First-principles data

Formula	Space group	System	experiment	Functional	Result
Cr3Si-type Nb3Rh	-	-1% biaxial strain in the (111) plane	unstrained Nb3Rh (A15, Pm-3n): a = 5.137 Å	DFT (r2SCAN)	lattice parameter a 5.132 Å; crystallographic density Dx 9.377 g/cm3; average nearest-neighbor distance ⟨dNN⟩ 2.637 Å; shortest Rh–X distance (X in the first shell) 2.851 Å; maximum first-shell bond length around rhodium 2.887 Å; ε⊥ (normal to the (111) plane) 1.096 %
Ca3GaO	Pm-3m	-	-	DFT (r2SCAN)	lattice parameter a 4.774 Å; crystallographic density Dx 3.144 g/cm3; average nearest-neighbor distance ⟨dNN⟩ 2.585 Å
ZnAlSbTe	R3m	+2% uniaxial strain along [1-100]	-	DFT (r2SCAN)	lattice parameter a 4.407 Å; c 21.20 Å; crystallographic density Dx 4.837 g/cm3; average nearest-neighbor distance ⟨dNN⟩ 2.642 Å; shortest Sb–X distance (X in the first shell) 2.617 Å; maximum first-shell bond length around antimony 2.677 Å
NbOCl2Br	C2/m	at 8 GPa	-	r²SCAN+D3(BJ)	lattice parameter a 11.62 Å; unit-cell edge length b 3.736 Å; c 10.20 Å; crystallographic density Dx 4.449 g/cm3; average nearest-neighbor distance ⟨dNN⟩ 2.187 Å; shortest O–X distance (X in the first shell) 1.889 Å
wurtzite AlP	P63mc	+0.8% biaxial strain in the (0001) plane	unstrained AlP (cubic, F-43m): density 2.4 g/cm³ (300 K)	DFT (r2SCAN)	lattice parameter a 3.893 Å; c 6.323 Å; crystallographic density Dx 2.320 g/cm3; average nearest-neighbor distance ⟨dNN⟩ 2.379 Å; shortest P–X distance (X in the first shell) 2.379 Å; maximum first-shell bond length around phosphorus 2.380 Å
Cd2Hg4STe5	P3m1	-	-	DFT (r2SCAN)	lattice parameter a 4.574 Å; c 22.36 Å; crystallographic density Dx 6.957 g/cm3; average nearest-neighbor distance ⟨dNN⟩ 2.768 Å; shortest S–X distance (X in the first shell) 2.538 Å; maximum first-shell bond length around sulfur 2.711 Å
η-AuSn4	Ccce	-	a = 6.547, b = 11.757, c = 6.496 Å (X-ray diffraction, on the paper's own axes); AuSn4 (η, PtSn4 type, Aea2): density 9.2 g/cm³	DFT (r2SCAN)	lattice parameter a 6.490 Å; unit-cell edge length b 12.03 Å; c 6.533 Å; crystallographic density Dx 8.747 g/cm3; average nearest-neighbor distance ⟨dNN⟩ 2.891 Å; average distance between Au and its 8 nearest neighbours 2.896 Å
Ba2SrTe3	P-3m1	-	-	hybrid DFT (HSE06)	lattice parameter a 4.898 Å; c 12.01 Å; crystallographic density Dx 4.961 g/cm3; average nearest-neighbor distance ⟨dNN⟩ 3.446 Å; average distance between Te and its 6 nearest neighbours 3.465 Å
BaSbO3	R-3	-	-	hybrid DFT (HSE06)	lattice parameter a 5.996 Å; c 14.62 Å; crystallographic density Dx 6.722 g/cm3; average nearest-neighbor distance ⟨dNN⟩ 2.188 Å; shortest O–X distance (X in the first shell) 2.002 Å; maximum first-shell bond length around oxygen 2.248 Å
magnetite (Fe3O4)	Fd-3m	-	a = 8.386 Å (8 K, diffraction), density 5.2 g/cm³ (magnetite, synthetic)	DFT (r2SCAN)	lattice parameter a 8.450 Å; crystallographic density Dx 5.097 g/cm3; average nearest-neighbor distance ⟨dNN⟩ 1.962 Å; shortest Fe–X distance (X in the first shell) 1.922 Å; maximum first-shell bond length around iron 2.060 Å
Ca3SnF2	Cmcm	-	-	DFT (r2SCAN)	lattice parameter a 8.975 Å; unit-cell edge length b 11.61 Å; c 5.263 Å; crystallographic density Dx 3.353 g/cm3; average nearest-neighbor distance ⟨dNN⟩ 2.456 Å
TiSnPtSe6	P312	-	-	r²SCAN+rVV10	lattice parameter a 6.395 Å; c 6.155 Å; crystallographic density Dx 6.364 g/cm3; average nearest-neighbor distance ⟨dNN⟩ 2.550 Å; shortest Sn–X distance (X in the first shell) 2.693 Å; maximum first-shell bond length around tin 2.693 Å
Li2PtSb	F-43m	-	-	DFT (r2SCAN)	lattice parameter a 6.310 Å; crystallographic density Dx 8.744 g/cm3; average nearest-neighbor distance ⟨dNN⟩ 2.732 Å
Ba5In	P4/mmm	-	-	DFT (r2SCAN)	lattice parameter a 4.355 Å; c 18.13 Å; crystallographic density Dx 3.871 g/cm3; average nearest-neighbor distance ⟨dNN⟩ 4.000 Å; average distance between In and its 8 nearest neighbours 3.644 Å
K2Mg2Si2O7	P-31m	-	-	hybrid DFT (HSE06)	lattice parameter a 5.091 Å; c 6.588 Å; crystallographic density Dx 3.312 g/cm3; average nearest-neighbor distance ⟨dNN⟩ 1.881 Å
SnS	P3m1	+0.75% biaxial strain in the (0001) plane	unstrained SnS (orthorhombic, Pnma): density 5.22 g/cm³ (298 K)	r²SCAN+rVV10	lattice parameter a 3.781 Å; crystallographic density Dx 4.501 g/cm3; average nearest-neighbor distance ⟨dNN⟩ 2.625 Å; shortest Sn–X distance (X in the first shell) 2.625 Å; maximum first-shell bond length around tin 2.625 Å; ε⊥ (normal to the (0001) plane) -0.917 %
B3N2As	P3m1	at 4 GPa	-	DFT (r2SCAN)	lattice parameter a 2.831 Å; c 7.063 Å; crystallographic density Dx 4.587 g/cm3; average nearest-neighbor distance ⟨dNN⟩ 1.627 Å; shortest As–X distance (X in the first shell) 1.884 Å; maximum first-shell bond length around arsenic 2.054 Å
ordered LaW2Si0.5Ge1.5C	I4mm	+1.6% uniaxial strain along [110]	-	DFT (r2SCAN)	lattice parameter a 6.042 Å; c 11.17 Å; crystallographic density Dx 10.45 g/cm3; average nearest-neighbor distance ⟨dNN⟩ 2.357 Å; shortest Si–X distance (X in the first shell) 2.500 Å; maximum first-shell bond length around silicon 2.595 Å
MgCd2S3	P3m1	+2.4% biaxial strain in the (0001) plane	-	DFT (PBEsol)	lattice parameter a 4.184 Å; c 9.764 Å; crystallographic density Dx 3.874 g/cm3; average nearest-neighbor distance ⟨dNN⟩ 2.500 Å; shortest Cd–X distance (X in the first shell) 2.534 Å; maximum first-shell bond length around cadmium 2.544 Å
beta-BeO	-	at 5 GPa	BeO (P42/mnm) at ambient pressure: a = 4.75, c = 2.47 Å (diffraction); BeO (beta, tetragonal, P42/mnm) at ambient pressure: density 2.69 g/cm³	DFT (r2SCAN)	lattice parameter a 4.572 Å; c 2.670 Å; crystallographic density Dx 2.976 g/cm3; average nearest-neighbor distance ⟨dNN⟩ 1.602 Å; shortest Be–X distance (X in the first shell) 1.602 Å; maximum first-shell bond length around beryllium 1.661 Å
Hf3FeRh2	P4/mmm	-	-	DFT (r2SCAN)	lattice parameter a 3.223 Å; c 9.683 Å; crystallographic density Dx 13.16 g/cm3; average nearest-neighbor distance ⟨dNN⟩ 2.764 Å
MnP-type NiSi	-	+1% biaxial strain in the (100) plane	NiSi (orthorhombic Pnma): a = 5.178, b = 3.331 Å (Pnma setting, powder XRD, on the paper's own axes); unstrained NiSi (Pnma): density 5.99 g/cm³	DFT (r2SCAN)	lattice parameter a 5.094 Å; unit-cell edge length b 3.356 Å; c 5.635 Å; crystallographic density Dx 5.983 g/cm3; average nearest-neighbor distance ⟨dNN⟩ 2.269 Å; shortest Si–X distance (X in the first shell) 2.269 Å
LaNi2B2C	I4/mmm	-	a = 3.801 Å (298 K)	DFT (PBEsol)	lattice parameter a 3.747 Å; c 9.724 Å; crystallographic density Dx 7.054 g/cm3; average nearest-neighbor distance ⟨dNN⟩ 1.886 Å
Zr2TiS6	C2/m	-	-	r²SCAN+rVV10	lattice parameter a 13.21 Å; unit-cell edge length b 3.594 Å; c 8.530 Å; crystallographic density Dx 3.590 g/cm3; average nearest-neighbor distance ⟨dNN⟩ 2.488 Å; angle between the a and c axes of the conventional cell 105.1 deg